{"formula": "trigonal Li2BaS2", "sg": "P-3m1", "xc": "PET-OMat-S+D3(BJ) (machine-learned potential)", "mean lattice thermal conductivity at 300 K [W/(m K)]": 4.056, "lattice thermal conductivity across the c axis at 300 K [W/(m K)]": 3.528, "lattice thermal conductivity along the c axis at 300 K [W/(m K)]": 5.113, "mean lattice thermal conductivity at 300 K with a single isotope of each element [W/(m K)]": 4.091}
{"formula": "rutile SnO2", "sg": "P42/mnm", "xc": "PET-OMat-S (machine-learned potential)", "mean lattice thermal conductivity at 300 K [W/(m K)]": 33.67, "lattice thermal conductivity across the c axis at 300 K [W/(m K)]": 27.78, "lattice thermal conductivity along the c axis at 300 K [W/(m K)]": 45.45, "mean lattice thermal conductivity at 300 K with a single isotope of each element [W/(m K)]": 35.41, "measured": "thermal conductivity = 0.302 W/(cm K), or 30.2 W/(m K) (ceramic, 310.5 K, 98 wt% SnO2, bulk density 6.56 g/cm3), thermal conductivity = 55 W/(m K) (rutile, in the basal plane), thermal conductivity = 98 W/(m K) (along c, 300 K)"}
{"formula": "tetragonal InAl2P3", "sg": "I-4m2", "case": "under an applied pressure of 6 GPa", "xc": "PET-OMAD-S (machine-learned potential)", "mean lattice thermal conductivity at 300 K [W/(m K)]": 21.38, "lattice thermal conductivity across the c axis at 300 K [W/(m K)]": 25.10, "mean lattice thermal conductivity at 300 K with a single isotope of each element [W/(m K)]": 21.42}
{"formula": "tetragonal HfSnO4", "sg": "I-4m2", "case": "(110) in-plane biaxial strain of +1.6%", "xc": "PET-OMAD-S (machine-learned potential)", "mean lattice thermal conductivity at 300 K [W/(m K)]": 16.34, "lattice thermal conductivity across the c axis at 300 K [W/(m K)]": 19.84, "lattice thermal conductivity along the c axis at 300 K [W/(m K)]": 9.341, "mean lattice thermal conductivity at 300 K with a single isotope of each element [W/(m K)]": 16.52}
{"formula": "BeZn2Te3", "sg": "Imm2", "xc": "PET-MAD-S 1.6 (machine-learned potential)", "mean lattice thermal conductivity at 300 K [W/(m K)]": 20.14, "mean lattice thermal conductivity at 300 K with a single isotope of each element [W/(m K)]": 21.12}
{"formula": "rhombohedral sodium yttrium sulfide", "sg": "R-3m", "xc": "r²SCAN", "mean lattice thermal conductivity at 300 K [W/(m K)]": 4.994, "lattice thermal conductivity across the c axis at 300 K [W/(m K)]": 6.272, "lattice thermal conductivity along the c axis at 300 K [W/(m K)]": 2.437, "mean lattice thermal conductivity at 300 K with a single isotope of each element [W/(m K)]": 5.013}
{"formula": "ScAlN2", "sg": "Pmc21", "xc": "PET-MAD-S 1.6 (machine-learned potential)", "remark": "doubtful: it relaxed to a cell whose proportions differ from the given one's by over 8%", "mean lattice thermal conductivity at 300 K [W/(m K)]": 50.64, "mean lattice thermal conductivity at 300 K with a single isotope of each element [W/(m K)]": 50.66}
{"formula": "PNO", "sg": "P32", "xc": "PET-OMat-S+D3(BJ) (machine-learned potential)", "mean lattice thermal conductivity at 300 K [W/(m K)]": 17.49, "lattice thermal conductivity across the c axis at 300 K [W/(m K)]": 12.56, "lattice thermal conductivity along the c axis at 300 K [W/(m K)]": 27.36, "mean lattice thermal conductivity at 300 K with a single isotope of each element [W/(m K)]": 17.50}
{"formula": "rhombohedral ordered CdS0.75Se0.25", "sg": "R3m", "xc": "PET-OMAD-S (machine-learned potential)", "mean lattice thermal conductivity at 300 K [W/(m K)]": 7.751, "lattice thermal conductivity across the c axis at 300 K [W/(m K)]": 8.588, "lattice thermal conductivity along the c axis at 300 K [W/(m K)]": 6.077, "mean lattice thermal conductivity at 300 K with a single isotope of each element [W/(m K)]": 7.989}
{"formula": "beta-gallium sesquioxide", "sg": "C2/m", "xc": "PET-OMAD-S (machine-learned potential)", "mean lattice thermal conductivity at 300 K [W/(m K)]": 15.74, "mean lattice thermal conductivity at 300 K with a single isotope of each element [W/(m K)]": 15.90, "measured": "thermal conductivity = 21 W/(m K) (β)"}
{"formula": "tetragonal ordered Ba0.5Ca0.5FBr", "sg": "P4mm", "xc": "GGA-PBEsol", "remark": "doubtful: two programs disagree under PBEsol", "mean lattice thermal conductivity at 300 K [W/(m K)]": 1.031, "lattice thermal conductivity across the c axis at 300 K [W/(m K)]": 1.244, "lattice thermal conductivity along the c axis at 300 K [W/(m K)]": 0.605, "mean lattice thermal conductivity at 300 K with a single isotope of each element [W/(m K)]": 1.032}
{"formula": "wurtzite boron monophosphide", "sg": "P63mc", "case": "uniaxial [0001] strain of -1.6%", "xc": "PET-OMAD-S+D3(BJ) (machine-learned potential)", "mean lattice thermal conductivity at 300 K [W/(m K)]": 524.1, "lattice thermal conductivity across the c axis at 300 K [W/(m K)]": 559.3, "lattice thermal conductivity along the c axis at 300 K [W/(m K)]": 453.7, "mean lattice thermal conductivity at 300 K with a single isotope of each element [W/(m K)]": 575.7, "measured": "unstrained BP (F-43m): thermal conductivity = 540 W/(m K), thermal conductivity = 490 W/(m K) (295 K, time-domain thermoreflectance); unstrained BP (zincblende, F-43m): thermal conductivity = 4.6 W/(cm K)"}
{"formula": "rhombohedral ordered Mg0.375Cd0.625S", "sg": "R3m", "xc": "PET-MAD-S 1.6 (machine-learned potential)", "mean lattice thermal conductivity at 300 K [W/(m K)]": 8.725, "lattice thermal conductivity across the c axis at 300 K [W/(m K)]": 9.911, "lattice thermal conductivity along the c axis at 300 K [W/(m K)]": 6.353, "mean lattice thermal conductivity at 300 K with a single isotope of each element [W/(m K)]": 9.001}
{"formula": "tetragonal ordered Mg0.4Zn0.6S0.8Se0.2", "sg": "I-4m2", "xc": "r²SCAN", "mean lattice thermal conductivity at 300 K [W/(m K)]": 13.86, "lattice thermal conductivity across the c axis at 300 K [W/(m K)]": 16.44, "mean lattice thermal conductivity at 300 K with a single isotope of each element [W/(m K)]": 14.59}
{"formula": "Ge2Sn", "sg": "Imm2", "xc": "PET-OMAD-S (machine-learned potential)", "remark": "metallic, and in good metals electrons carry most of the heat; the lattice part leaves out scattering by electrons, so may be too high", "mean lattice thermal conductivity at 300 K [W/(m K)]": 14.79, "mean lattice thermal conductivity at 300 K with a single isotope of each element [W/(m K)]": 15.60}
{"formula": "rhombohedral Na3Ag3Sb2", "sg": "R-3m", "xc": "r²SCAN", "mean lattice thermal conductivity at 300 K [W/(m K)]": 0.578, "lattice thermal conductivity across the c axis at 300 K [W/(m K)]": 0.649, "lattice thermal conductivity along the c axis at 300 K [W/(m K)]": 0.434, "mean lattice thermal conductivity at 300 K with a single isotope of each element [W/(m K)]": 0.578}